At the r2SCAN, with independent particles level, ordered ScHf0.5Ti0.5Sn (space group P-4m2) (gap: HSE06, wavelength: 248, period: 100, width: 30, height: 150) shows a Re(ñ) of the film at 248 nm of 2.28 and a k_film(248 nm) of 1.99.

At the r2SCAN meta-GGA level, GaIrO4 (space group I4_1md) shows a formation enthalpy of -1.35 eV per atom.

According to r2SCAN meta-GGA, LiGe2N3 (space group Cmc2_1) has a r2SCAN phonon thermal conductivity in the a direction at 300 K from Boltzmann transport theory of 42.07 W m⁻¹ K⁻¹, a phonon thermal conductivity along b at 300 K from r²SCAN Boltzmann transport calculations of 53.59 W m⁻¹ K⁻¹, a κL,c(300 K) from DFT (r2SCAN) + phonon BTE of 61.84 W m⁻¹ K⁻¹, a Λ50 at 300 K (phonon BTE, r2SCAN) of 209.2 nm, an isotropic average of the lattice thermal conductivity tensor at 300 K without isotopic disorder (phonon Boltzmann equation, r2SCAN meta-GGA) of 58.52 W m⁻¹ K⁻¹ and a Γ_4ph/Γ_total of heat-carrying phonons at 300 K (r2SCAN, BTE) of 2.5 %.

According to r2SCAN meta-GGA, a (11-20)-oriented MnCo3Ge2 surface (space group P-3m1) has a surface formation energy of 1.61 J/m^2.

According to r2SCAN meta-GGA, Hf3B4 (space group Immm) has a volume per atom of 11.6 Å^3/atom.

According to r2SCAN+rVV10, KGaPH (space group P3m1) has a shear modulus of 29 GPa and an E of 70 GPa.

At the r2SCAN meta-GGA level, Cu22Si7 (space group Fm-3m) shows a magnetic moment of 0.00 μB/atom.

According to r2SCAN meta-GGA, InAl2N3 (space group Cmc2_1) has a density of 4.92 g/cm^3, an energy above the lowest-energy combination of other phases of 8 meV per atom and a cohesive energy (E_coh) of 5.11 eV per atom.

According to AMSET without the carriers' screening of phonons (r2SCAN's bands fitted to HSE06's, with spin-orbit coupling), La(CN2)Cl (space group P21/m) has a ratio of POP to total scattering rate for electrons in the pristine crystal at T = 900 K of 99 %, an AMSET peak σS² along the most favourable axis divided by σS² along the least favourable axis at equal n-type doping and 900 K of 3.0, an n-type PF_max at 900 K (AMSET, best axis) of 5.5 μW/(cm K²), an n-type electrical conductivity from AMSET at a carrier density of 10¹⁹ cm⁻³ and T = 900 K of 2 S/cm and an AMSET carrier mobility at an n-type doping level of 10¹⁹ cm⁻³ and T = 900 K of 1 cm² V⁻¹ s⁻¹.

According to r2SCAN+rVV10, the (11-28) surface of BaGaGe (space group P63/mmc) has a work function of 3.16 eV.

At the r2SCAN meta-GGA level, a (010)-oriented Sr2CdWO6 surface (space group P2_1/c) shows an E_vac − E_VBM of 6.15 eV.

According to r2SCAN meta-GGA, the (001) surface of CsSrSiO3(OH) (space group P2_1) has a surface formation energy of 0.35 J/m^2.

According to Boltzmann equation in the hybrid HSE06, trirutile ZnSb2O6 has a coherence (tunnelling) conductivity normalised to total κL at 300 K (HSE06 + BTE) of 1.80 %, a κph anisotropy ratio (max/min, 300 K, HSE06-BTE) of 1.01, a lattice thermal conductivity along the least conductive direction at 300 K (BTE, HSE06) of 19.73 W m⁻¹ K⁻¹, a mean relative phonon linewidth at 300 K (BTE, HSE06) of 1.03 %, an average lattice thermal conductivity at 300 K from the Boltzmann transport equation (HSE06) of 19.79 W m⁻¹ K⁻¹ and a directionally averaged HSE06 κL at 300 K with 20 nm grains of 6.06 W m⁻¹ K⁻¹.

According to r2SCAN meta-GGA, Co2SiO4 (space group Pnma) has a formation enthalpy of -1.93 eV per atom. When Co2SiO4 (Pnma) is measured, the formation enthalpy is -1406.7 kJ/mol, or -2.0828 eV/atom (olivine, 298.15 K).

At the HSE06 hybrid DFT level, ZnTeO4 (space group P21/c) shows a calculated electronic band gap of 2.51 eV.

At the r2SCAN meta-GGA level, Li2Mg2Si5O13 (space group P-1) shows a r2SCAN high-frequency relative permittivity of 2.53.

According to r2SCAN meta-GGA, MgBeTe2 (space group I-42d) has a calculated Eg (direct) of 2.58 eV.

According to AMSET without the carriers' screening of phonons (r2SCAN's bands fitted to HSE06's, with spin-orbit coupling), kesterite Cu2ZnGeS4 (space group I-4) (temperature: 300, bands: hse06, carriers: electrons, doping: 19) has a S (AMSET, ne = 10¹⁹ cm⁻³, T = 300 K) of -138 μV K⁻¹, an AMSET power factor at 300 K and optimal electron doping of 6.0 μW/(cm K²), an n-type PF_max at 300 K (AMSET, best axis) of 6.6 μW/(cm K²), an AMSET peak σS² along the most favourable axis divided by σS² along the least favourable axis at equal n-type doping and 300 K of 1.3 and a maximum n-type thermoelectric figure of merit at 300 K for an assumed κL of 0.14.

At the r2SCAN+U level, K2NiO2 (space group I4/mmm) shows a shear modulus of 16 GPa and an E of 42 GPa.

According to r2SCAN meta-GGA, the (101) surface of GaGe3C3N (space group Pm) (remark: may be polar) has a surface formation energy of 2.40 J/m^2.

According to r2SCAN meta-GGA, AgCuCdSiSe4 (space group I-4) has a formation enthalpy of -0.47 eV per atom.

According to r2SCAN+rVV10, VTe (space group P4/nmm) has a shear modulus of 18 GPa and an E of 43 GPa.

At the r2SCAN meta-GGA level, Ba2PtAl (space group Amm2) shows a magnetic moment of 0.00 μB/atom.

At the r2SCAN meta-GGA level, La7Ni16 (space group I-42m) shows a volume per atom of 16.5 Å^3/atom. When it is measured, the volume is 17.06 Å³/atom (diffraction).